Simulation summary

vdW-DF2 run on W2MoTe6 [C2/m] finished: volume = 30 Å³ per atom
r²SCAN run on SrYAgSe3 [Cmcm, #63], +1.5% biaxial strain in the (100) plane finished: volume = 26 Å³ per atom
HSE06 run on BaCu3O4 [Cmmm, #65] (remark: doubtful) finished: largest spin moment on one atom = 0.647 μB
r²SCAN run on Pb3SeTe2 [Cmmm, #65], at 4 GPa finished: density of states within about 0.2 eV of the Fermi level = 0.473 states/eV per atom
PBEsol run on LiNbIrAl [F-43m] finished: energy of formation = -0.6 eV per atom
SevenNet-0 (machine-learned potential) run on Mn3AsCl2Br [Pm, #6], -0.5% biaxial strain in the (010) plane finished: energy relative to the unstrained cell = 0.141 meV/atom, mean in-plane stress, positive in tension = -0.150 GPa
HSE06 run on ScTaFeGe2 [C2/m, #12], on the lattice of ScZrFeGe2 finished: density of states within about 0.2 eV of the Fermi level = 0.220 states/eV per atom
PBEsol run on Mn2Ga5 [P4/mbm, #127], +2.4% biaxial strain in the (110) plane finished: density of states within about 0.4 eV of the Fermi level = 0.471 states/eV per atom, spin polarisation near the Fermi level = -16.88 %, largest spin moment on one atom = 2.309 μB, mean in-plane stress, positive in tension = 5.627 GPa [measured: unstrained Mn2Ga5 (P4/mbm): ordered moment 1.777 μB (for Mn, neutron diffraction)]